CdCl2 (R-3m); LDA; volume: 22 Å^3/atom
WRuNi2 (P4/mmm); MS-B86bl; DOS within ~0.2 eV of E_F: 0.738 states/eV per atom; mean Fermi velocity ⟨v_F⟩: 2.796 10⁵ m/s
Mn3Pt (Pm-3m); r2SCAN; DOS within ~0.2 eV of E_F: 0.797 states/eV per atom; mean Fermi velocity ⟨v_F⟩: 3.594 10⁵ m/s; DOS spin polarization near E_F: -16.84 %; max. atomic spin moment m_s: 3.432 μ_B [expt.: ordered moment = 3 μB (for Mn, give or take 0.3, at 77 K, by neutron diffraction, on a powder)]
Bi2Te3 (I41md); PBEsol (remark: without LO-TO splitting); highest Γ-point phonon frequency: 138 cm⁻¹ [expt.: Bi2Te3 (tetradymite, R-3m): highest zone-centre phonon = 134 cm⁻¹ (Raman spectroscopy)]
In4P3As (R-3m); MACE-MPA-0 (machine-learned potential); C44: 38.33 GPa; ν_VRH: 0.309; polycrystalline longitudinal elastic wave velocity v_l: 4.434 km s⁻¹; polycrystalline transverse sound velocity: 2.331 km s⁻¹; θ_D from elastic constants: 278.4 K
YAgS2 (P-421m); r2SCAN; lowest q = 0 optical phonon frequency ν_opt (minus sign if imaginary): 37.84 cm⁻¹; average lattice thermal conductivity at 300 K: 2.087 W/m-K; lattice thermal conductivity perpendicular to the c axis at 300 K: 2.064 W/m-K; lattice thermal conductivity in the c direction at 300 K: 2.133 W/m-K; average lattice thermal conductivity of the isotopically pure crystal at 300 K: 2.091 W/m-K
RhAsTe (P213); PBEsol; bulk modulus: 138 GPa
Mg2STe (P3m1), +2.25% biaxial (0001) strain at constant perpendicular cell length; r2SCAN; average nearest-neighbor distance ⟨d_NN⟩: 2.568 Å; shortest Mg nearest-neighbour distance: 2.459 Å; d_max from Mg to its first coordination shell: 2.835 Å